| crystal | symmetry | system | method | remark | valence band maximum below the vacuum level [eV] | expt. |
|---|---|---|---|---|---|---|
| CdZnSSe(11-20) surface | P3m1 | 4.1 Å film | PBE | - | 6.11 | - |
| 2H-WTe₂ | - | free-standing 2D crystal, 3 layers | HSE06@PBE | - | 4.68 | - |
| CdHgTe₂(100) surface | Pmn2₁ | 6.9 Å film | PBEsol | - | 5.30 | - |
| brucite MgH₂O₂ | P-3m1 | free-standing 2D crystal, 5 layers | PBE+D3 | - | 4.52 | - |
| Pt2SSe3 | Pm | sheet, 2 layers | LDA | doubtful | 5.18 | - |
| InSb | - | (110) film, about 9 Å thick | r2SCAN+rVV10 | - | 4.76 | - |
| ferroelectric LiTaO₃(11-20) surface | - | 10.4 Å film | r2SCAN | - | 6.98 | - |
| wurtzite InN(10-10) surface | - | 6.1 Å film | r2SCAN+D3(BJ)-ATM | - | 5.25 | - |
| LiZnP(110) surface | F-43m | 14.2 Å film | PBE0@PBE | - | 5.01 | - |
| MgTe(110) surface | F-43m | 4.6 Å film | PBEsol+SOC | - | 5.86 | - |
| SnS₂(110) surface | I-42d | 8.1 Å film | PBEsol | - | 6.50 | SnS2 (P-3m1): ionisation energy = 6.44 eV (single crystal, 300 K, slight surface contamination, possible band bending, XPS) |
| rutile TiO₂(100) surface | - | 6.9 Å film | PBEsol | - | 7.82 | TiO2 (P42/mnm): ionisation energy = 8 eV ((110) face) |
| MgZnO₂(010) surface | Cm | 8.2 Å film | PBEsol | - | 5.72 | - |
| AgInS₂(11-20) surface | P3m1 | 6.1 Å film | PBEsol | - | 5.48 | - |
| GaAl2As3 | I-4m2 | (100) surface, 10.0 Å film | PBE | - | 5.18 | - |
| In₃PAs₂(100) surface | I-4m2 | 8.5 Å film | r2SCAN | - | 5.22 | - |
| GeSiO₄(001) surface | P2₁ | 21.1 Å film | PBE0@PBE | - | 9.90 | - |
| SnSi2Ge3 | I-4m2 | (100) surface, 8.1 Å film, hydrogen-capped | RPBE | - | 4.26 | - |
| MgZn₃O₄(010) surface | Amm2 | 11.9 Å film | PBEsol | - | 5.93 | - |
| β-Si3N4 | P63/m | (0001) surface, 7.3 Å film | PBEsol | - | 5.82 | - |
| In2GaP2As | Imm2 | (010) surface, 18.4 Å film | HSE06@PBE | - | 5.33 | - |
| zinc-blende GaAs(110) surface | F-43m | 18.1 Å film | PBEsol | - | 4.92 | ionisation energy = 5.47 eV (single crystal, (110) face, cleaved surface, photoelectric yield spectra) |
| Ca₂NCl(11-20) surface | R-3m | 10.9 Å film | PBE | - | 2.95 | - |
| HgZnS₂(11-20) surface | P3m1 | 7.9 Å film | PBE | - | 5.87 | - |
| WS2 | - | sheet | HSEsol | - | 6.22 | - |
| BeZn₂S₃(11-20) surface | P3m1 | 3.7 Å film | LDA | - | 6.61 | - |
| ilmenite-type ZnSnO3 | R-3 | (10-11) surface, 8.9 Å film | PBE0@PBE | - | 8.64 | - |
| Hg₂Zn₃S₄Se(11-20) surface | R3m | 4.0 Å film | r2SCAN | - | 6.01 | - |
| beta-LiGaO₂(100) surface | - | 10.8 Å film | PBEsol | - | 5.73 | - |
| CdCl₂ | R-3m | free-standing 2D crystal, 1 layer | r2SCAN+D3(BJ) | - | 8.38 | - |
| Ga₃Al₂AsSb₄(100) surface | Imm2 | 4.3 Å film | PBE | - | 4.95 | - |
| BiSb3Te6 | Pm | sheet, 2 layers | r2SCAN+D4 | - | 4.79 | - |